DFT results

r2SCAN+rVV10 run on MoTiW2Te8 in P3m1, uniaxial [1-100] strain of +1.6% finished: a = 3.631 Å, c-axis lattice parameter = 28.19 Å, density ρ = 7.984 g/cc, average nearest-neighbor distance = 2.740 Å, smallest first-neighbour distance of molybdenum = 2.732 Å, longest Mo bond length in the first coordination shell = 2.747 Å
HSE06 hybrid DFT run on PtRaCl6 in R-3m, (0001)-plane biaxial strain: +1.5% finished: a = 9.845 Å, c-axis lattice parameter = 8.091 Å, density ρ = 4.649 g/cc, average nearest-neighbor distance = 2.439 Å, smallest first-neighbour distance of platinum = 2.321 Å, longest Pt bond length in the first coordination shell = 2.321 Å
PET-OMat-S (machine-learned potential) run on A15 iron finished: polycrystalline longitudinal sound velocity = 5.348 km/s, S-wave velocity of the polycrystalline material = 3.250 km/s, θ_D from elastic constants = 472.6 K; vs lab value: Fe (Im-3m): longitudinal speed of sound 5.9 km/s (isotropic material), Debye temperature 477 K (from elastic constants, low-temperature limit); Fe (bcc, Im-3m): transverse speed of sound 3226 m/s (polycrystal)
r2SCAN meta-GGA run on tin(IV) sulfide, 2D sheet finished: EA = 5.15 eV
evGW@r2SCAN run on Be4MgSSe4 in R3m finished: theoretical E_g (direct) = 4.618 eV
PET-OMat-S (machine-learned potential) run on GdYSb2 in R-3m finished: single-crystal elastic constant C44 = 44.45 GPa, VRH Poisson's ratio = 0.269, polycrystalline longitudinal sound velocity = 3.778 km/s, S-wave velocity of the polycrystalline material = 2.124 km/s, θ_D from elastic constants = 225.4 K
SCAN+rVV10 run on MnPdPtO6 in P-31c, spins ferromagnetic finished: maximum site-projected spin moment = 2.789 μ_B
r2SCAN meta-GGA run on Al5GaP4Sb2 in Cm finished: orientationally averaged effective hole mass (harmonic average) = 0.318 mₑ
r2SCAN meta-GGA run on Zr3PbBa2O9 in C2, (100)-plane biaxial strain: +1.2% (remark: doubtful) finished: orientationally averaged effective hole mass (harmonic average) = 1.472 mₑ
r2SCAN meta-GGA run on ordered In0.4Sc0.6N in R3m finished: average electron effective mass = 0.25 mₑ
rVV10 run on WSnSe4 in P2/m finished: K_0 = 38 GPa
DFT (PBEsol) run on Fe4Ga in I4/m finished: net magnetic moment μ = 1.74 μB/atom
HSE06 hybrid DFT run on Al3AgFe2 in P4/mmm finished: net magnetic moment μ = 0.18 μB/atom
r2SCAN meta-GGA run on V3CuO8 in C2/m, (010)-plane biaxial strain: +0.5% (remark: doubtful) finished: a = 8.275 Å, b = 5.528 Å, c-axis lattice parameter = 6.391 Å, density ρ = 3.920 g/cc, average nearest-neighbor distance = 1.734 Å, smallest first-neighbour distance of copper = 1.889 Å
DFT-LDA run on Zn2Mg4STe5 in P3m1 finished: DOS near E_F (about ±0.4 eV) = 0.220 states/eV per atom
DFT (PBEsol) run on Ta4AlGe in I422 finished: theoretical energy band gap = 0.00 eV
rVV10 run on urea phase IV (CH4N2O), under 0.5 GPa pressure (remark: without LO-TO splitting) finished: maximum zone-center phonon frequency (no LO-TO splitting) = 3478 cm^-1
r2SCAN meta-GGA run on Cd2Nb2O7 in C2/m finished: mean atomic volume = 15.5 Å³ per atom; vs lab value: Cd2Nb2O7 (Fd-3m): volume 12.67 Å³/atom (diffraction)
HSE06 hybrid DFT run on Sn3AsO4F3 in R3 finished: E_form = -1.73 eV atom⁻¹
HSE06 hybrid DFT run on VCuF6 in R-3 finished: theoretical E_g (direct) = 1.014 eV
DFT (PBEsol) run on SnCuPd2 in Fm-3m, under 4 GPa pressure finished: DOS near E_F (about ±0.2 eV) = 0.376 states/eV per atom, average electron speed at the Fermi level = 9.282 10⁵ m/s
DFT-LDA run on ScInCl6 in C2 finished: mean atomic volume = 24.2 Å³ per atom
DFT-LDA run on Co3Rh2 in I4/mmm finished: net magnetic moment μ = 0.94 μB/atom
r2SCAN meta-GGA run on KLiSn4Cl10 in I422, at 3 GPa finished: theoretical energy band gap = 3.10 eV
HSE06 hybrid DFT run on Co7Nb6 mu phase finished: DOS near E_F (about ±0.4 eV) = 0.568 states/eV per atom, spin polarization near the Fermi level = 25.35 %, maximum site-projected spin moment = 2.217 μ_B
HSE06 hybrid DFT run on Sc4CoCu3 in P4/mmm, -1.2% biaxial strain in the (001) plane (remark: doubtful) finished: net magnetic moment μ = 0.09 μB/atom
DFT (PBEsol) run on Rh4SmLaSi4 in Cmmm, (010)-plane biaxial strain: -1% finished: a = 5.701 Å, b = 10.25 Å, c-axis lattice parameter = 5.701 Å, density ρ = 8.106 g/cc, average nearest-neighbor distance = 2.530 Å, smallest first-neighbour distance of rhodium = 2.380 Å
DFT (PBEsol) run on Co2W in C2/m finished: DOS near E_F (about ±0.2 eV) = 1.100 states/eV per atom, isotropic shear modulus μ (Hill approximation) = 134.3 GPa, polycrystalline Young's modulus (Hill) = 351.4 GPa, VRH Poisson's ratio = 0.308, polycrystalline longitudinal sound velocity = 5.843 km/s, S-wave velocity of the polycrystalline material = 3.078 km/s
DFT (PBEsol) run on digallium triselenide in R-3 finished: DOS near E_F (about ±0.2 eV) = 0.146 states/eV per atom
DFT (PBEsol) run on Cu11Al in C2/m finished: mean atomic volume = 11.5 Å³ per atom
DFT (PBEsol) run on cubic CsSnCl3 in Pm-3m finished: K_0 = 26 GPa
r2SCAN meta-GGA run on CdPbSe2 in P3m1 (remark: doubtful) finished: orientationally averaged effective hole mass (harmonic average) = 0.639 mₑ